Calculated properties

Experiment gives Co0.5Mn0.5B (alloy, Pnma) a saturation moment per atom of 0.4245 μB (VSM). PBEsol gives MnCoB<sub>2</sub> in #26 a net magnetic moment of 0.48 μB/atom.
HSE06 gives Ni5Ag3 in Cmmm (on the lattice of Ni5Cu3) (remark: doubtful: it relaxed to a cell whose proportions differ from the given one's by over 8%) a net magnetic moment of 0.52 μB/atom.
HSE06 gives MgMn<sub>2</sub>SeTe<sub>2</sub> in #71 (remark: not the ground state) a net magnetic moment of 1.67 μB/atom.
MS2 gives MnTeO<sub>3</sub> in #14 (remark: not the ground state) a net magnetic moment of 1.00 μB/atom.